Calculated properties

Task: estimate the SG4 result for 33R-SiC [R3m] (-1.5% biaxial strain in the (0001) plane).
Answer: volume 10 Å³/atom
As measured, unstrained SiC (P3m1) has a volume of 10.35 Å³/atom (diffraction).

Q: What does WC give for PdCa2O4 [#65]?
A: The me* is 1.44 m_0.

Task: estimate the DFT (r2SCAN) result for ZnSr2O2Br2 [#12] ((100) in-plane biaxial strain of +1%).
Answer: maximum first-shell bond length around oxygen 1.789 Å and lattice strain perpendicular to the (100) planes -0.688 %

Q: What does DFT-PBEsol give for Ba4Ge3O10 [I4/mmm] (remark: without LO-TO splitting)?
A: The highest phonon wavenumber at q = 0 (without LO–TO splitting) is 591 cm^-1.

Task: estimate the DFT-PBEsol result for Ru4Sr2Si2AsP [#38] (remark: doubtful: it relaxed to a cell whose proportions differ from the given one's by over 8%).
Answer: enthalpy of formation -0.8 eV/atom

Task: estimate the DFT (r2SCAN) result for SnRhV [#216] (remark: without LO-TO splitting).
Answer: highest phonon wavenumber at q = 0 (without LO–TO splitting) 228 cm^-1

Task: estimate the DFT (r2SCAN) result for Pt2SSe [P-4m2].
Answer: compression modulus 130 GPa

Q: What does DFT (r2SCAN) give for InAlP2 [#8]?
A: The compression modulus is 79 GPa.

Q: What does DFT (r2SCAN) give for Rb3BAs2 [#15]?
A: The d_min(B–first shell) is 1.869 Å and the maximum first-shell bond length around boron is 1.869 Å.

Q: What does mTASK give for SnTaNbS4O2 [Cm]?
A: The N(E) within ~0.4 eV of EF is 0.222 states/eV per atom.

Q: What does r2SCAN+D3(BJ) give for Al4Se3SH4 [P1] (remark: doubtful: the cell and its end members may not have kept one structure)?
A: The mixing enthalpy with respect to P1 AlSeH and P1 AlSH is 3.477 meV per atom.

Q: What does GW (G0W0 from r2SCAN) give for Y2CaGeO6 [#148]?
A: The calculated E_gap is 6.3 eV.

Task: estimate the DFT-PBEsol result for HgSnS2 [#5].
Answer: modulus of rigidity (Hill average) 16.25 GPa, aggregate Young's modulus Y (VRH) 42.52 GPa, Poisson's ratio (Hill) 0.308, polycrystalline longitudinal elastic wave velocity vl 2.955 km/s, polycrystalline transverse sound velocity 1.556 km/s and ΘD (elastic) 180.3 K

Task: estimate the WC result for SnAuBaGe2 [#107].
Answer: volume 24 Å³/atom

Q: What does DFT-PBEsol give for Mg2ZrIn5 [C222]?
A: The N(E) within ~0.4 eV of EF is 0.498 states/eV per atom and the maximum zone-centre vibrational frequency of the computational cell is 204.4 cm^-1.

Task: estimate the WC result for AlInGe2 [#123] (constrained to the InAlSn2 lattice).
Answer: N(E) within ~0.2 eV of EF 0.435 states/eV per atom and average band velocity magnitude at EF 9.115 10⁵ m/s

Task: estimate the r2SCAN+rVV10 result for Rb4SSe [#166].
Answer: volume 40 Å³/atom

Q: What does DFT-PBEsol give for Bi2Se2Te [#71]?
A: The calculated Eg^dir is 0.258 eV.
Experiment gives Bi2Se2Te (alloy, R-3m) a band gap of 0.25 eV (ARPES at 10-80 K).

Q: What does hybrid DFT (HSE06) give for CoNi3Pd2 [P2/m]?
A: The calculated E_gap is 0.0 eV.

Task: estimate the PET-OMat-S (machine-learned potential) result for CdCaK2Sb2 [#115].
Answer: stiffness matrix element C44 9.18 GPa, Poisson's ratio (Hill) 0.256, polycrystalline longitudinal elastic wave velocity vl 3.124 km/s, polycrystalline transverse sound velocity 1.788 km/s and ΘD (elastic) 180.0 K

Q: What does DFT-PBEsol give for PtPdBa8P2 [#12]?
A: The volume is 46 Å³/atom.

Task: estimate the SevenNet-l3i5 (machine-learned potential) result for CoTiGe2Si2 [#160].
Answer: stiffness matrix element C44 53.30 GPa, Poisson's ratio (Hill) 0.367, polycrystalline longitudinal elastic wave velocity vl 5.229 km/s, polycrystalline transverse sound velocity 2.398 km/s and ΘD (elastic) 320.0 K

Q: What does WC give for VZrCSi [#164] (constrained to the TiVCSi lattice)?
A: The N(E) within ~0.2 eV of EF is 0.400 states/eV per atom.

Q: What does r2SCAN+D3(BJ)+SOC give for Nb2CSe2 [R-3m]?
A: The enthalpy of formation is -0.9 eV/atom.

Q: What does BEEF-vdW give for Ti2GaN [R-3m]?
A: The enthalpy of formation is -1.1 eV/atom.

Task: estimate the DFT-PBEsol result for TiNa2K2Te4 [#21] (remark: without LO-TO splitting).
Answer: highest phonon wavenumber at q = 0 (without LO–TO splitting) 285 cm^-1

Task: estimate the DFT (LDA) result for MgSe2 [#12] (remark: doubtful: it includes the strain energy of another functional's geometry).
Answer: enthalpy of formation -0.7 eV/atom

Q: What does DFT-PBEsol give for PbGeSi4 [#8]?
A: The calculated E_gap is 0.0 eV.

Task: estimate the DFT-PBEsol result for Cd3MgS2Se2 [#42].
Answer: directionally averaged hole effective mass (harmonic mean) 0.324 m_0, modulus of rigidity (Hill average) 16.25 GPa, aggregate Young's modulus Y (VRH) 44.39 GPa, Poisson's ratio (Hill) 0.366 and polycrystalline longitudinal elastic wave velocity vl 4.045 km/s

Q: What does PBEsol+DMFT give for Ni6Pt2PdMn3 [#12]?
A: The calculated E_gap is 0.0 eV.

Task: estimate the hybrid DFT (HSE06) result for WMoO5 [#107].
Answer: calculated E_gap 0.0 eV

Task: estimate the HISS result for TaW3Nb2 [Cmm2].
Answer: volume 17 Å³/atom